{"compound": "NiKP3O9", "space_group": "No. 146", "system": "-1.5% (11-20) biaxial strain", "method": "DFT-PBE", "lattice constant c [Å]": 6.979, "density [g/cm³]": 2.671, "mean distance to the nearest neighbour [Å]": 1.652, "shortest distance from P to its first shell of neighbours [Å]": 1.499, "longest distance from P to its first shell of neighbours [Å]": 1.637, "strain normal to the (11-20) plane [%]": 0.724, "experiment": "unstrained NiKP3O9 (R3): a = 10.09, c = 6.975 Å"}
{"compound": "silica (SiO2)", "space_group": "No. 180", "system": "+1.5% (10-10) biaxial strain", "method": "DFT-PBEsol", "lattice constant c [Å]": 5.650, "density [g/cm³]": 2.367, "mean distance to the nearest neighbour [Å]": 1.622, "shortest distance from O to its first shell of neighbours [Å]": 1.621, "longest distance from O to its first shell of neighbours [Å]": 1.627, "strain normal to the (10-10) plane [%]": -1.566, "experiment": "unstrained SiO2 (β-quartz, P6222): a = 4.999, c = 5.459 Å, density = 2533 kg/m³ (high-temperature phase)"}
{"compound": "In3AgNi", "space_group": "No. 156", "system": "-0.5% (10-10) biaxial strain", "method": "DFT-PBE", "lattice constant c [Å]": 5.518, "density [g/cm³]": 8.223, "mean distance to the nearest neighbour [Å]": 2.733, "shortest distance from Ni to its first shell of neighbours [Å]": 2.711, "longest distance from Ni to its first shell of neighbours [Å]": 3.128, "strain normal to the (10-10) plane [%]": 0.497}
{"compound": "FeMnLi2O4", "space_group": "No. 3", "system": "[010] axis strained uniaxially by +0.75%", "method": "DFT-PBEsol", "remark": "doubtful", "lattice constant c [Å]": 4.083, "longest distance from Fe to its first shell of neighbours [Å]": 2.124}
{"compound": "Hg4S2SeTe", "space_group": "No. 156", "method": "DFT-PBEsol", "remark": "doubtful", "lattice constant c [Å]": 14.19}
{"compound": "Al2Ti5C3", "space_group": "No. 166", "system": "+0.5% (10-10) biaxial strain", "method": "DFT-PBEsol", "lattice constant c [Å]": 48.45, "density [g/cm³]": 4.203, "mean distance to the nearest neighbour [Å]": 2.244, "shortest distance from C to its first shell of neighbours [Å]": 2.056, "longest distance from C to its first shell of neighbours [Å]": 2.182, "strain normal to the (10-10) plane [%]": -0.205, "experiment": "unstrained Al2Ti5C3 (R-3m): a = 3.064, c = 48.23 Å (powder, X-ray diffraction)"}
{"compound": "TiKS2", "space_group": "No. 166", "system": "+1.5% (11-20) biaxial strain", "method": "DFT-PBE", "lattice constant c [Å]": 22.22, "density [g/cm³]": 2.901, "mean distance to the nearest neighbour [Å]": 2.675, "shortest distance from S to its first shell of neighbours [Å]": 2.521, "longest distance from S to its first shell of neighbours [Å]": 2.548, "strain normal to the (11-20) plane [%]": -0.742}
{"compound": "WTaSe4", "space_group": "No. 187", "system": "[11-20] axis strained uniaxially by -2%", "method": "PBE+D3(BJ)", "lattice constant c [Å]": 12.72, "density [g/cm³]": 9.267, "mean distance to the nearest neighbour [Å]": 2.555, "shortest distance from Se to its first shell of neighbours [Å]": 2.539, "longest distance from Se to its first shell of neighbours [Å]": 2.586, "mean transverse strain [%]": 0.359, "experiment": "unstrained W0.50Ta0.50Se2 (alloy, CdCl2 type, R-3m): density = 8.999 g/cm³ (powder, X-ray density)"}
{"compound": "copper indium diselenide (CuInSe2)", "space_group": "No. 160", "system": "-2.25% (10-10) biaxial strain", "method": "DFT-PBE", "lattice constant c [Å]": 19.94, "density [g/cm³]": 5.628, "mean distance to the nearest neighbour [Å]": 2.480, "shortest distance from Cu to its first shell of neighbours [Å]": 2.423, "longest distance from Cu to its first shell of neighbours [Å]": 2.524, "strain normal to the (10-10) plane [%]": 2.068, "experiment": "unstrained CuInSe2 (chalcopyrite, I-42d): density = 5.77 g/cm³"}
{"compound": "rhodium(III) oxide (Rh2O3)", "space_group": "No. 167", "system": "-0.75% (10-10) biaxial strain", "method": "DFT-PBE", "lattice constant c [Å]": 13.94, "density [g/cm³]": 7.794, "mean distance to the nearest neighbour [Å]": 2.044, "shortest distance from O to its first shell of neighbours [Å]": 2.043, "longest distance from O to its first shell of neighbours [Å]": 2.087, "strain normal to the (10-10) plane [%]": 0.784, "experiment": "unstrained Rh2O3 (D5_1 type (corundum), R-3c): a = 5.11, c = 13.83 Å; unstrained Rh2O3 (hexagonal, R-3c): density = 8.2 g/cm³ (298 K)"}
{"compound": "SnPbBa2O6", "space_group": "No. 123", "system": "[100] axis strained uniaxially by +0.75%", "method": "DFT-PBEsol", "lattice constant c [Å]": 4.207, "density [g/cm³]": 7.702, "mean distance to the nearest neighbour [Å]": 2.256, "shortest distance from O to its first shell of neighbours [Å]": 2.060, "longest distance from O to its first shell of neighbours [Å]": 2.164, "mean transverse strain [%]": -0.179}
{"compound": "GaIn3Pt2", "space_group": "No. 115", "system": "[100] axis strained uniaxially by -1%", "method": "DFT-PBE", "lattice constant c [Å]": 6.415, "density [g/cm³]": 10.40, "mean distance to the nearest neighbour [Å]": 2.732, "shortest distance from Pt to its first shell of neighbours [Å]": 2.697, "longest distance from Pt to its first shell of neighbours [Å]": 2.807, "mean transverse strain [%]": 0.377}